Q: What does vdW-DF give for niobium(V) fluoride (P4/n, tetragonal) (6 GPa)?
A: The V/N is 12.4 A^3/atom.
In the lab, NbF5 (C2/m) at ambient pressure shows a volume of 14.72 Å³/atom (diffraction).

Task: estimate the PBEsol result for Sn$_{3}$SeTe$_{2}$ (P-3m1, trigonal) (P3m1-type order, 17% pairs of dissimilar atoms).
Answer: V/N 29.2 A^3/atom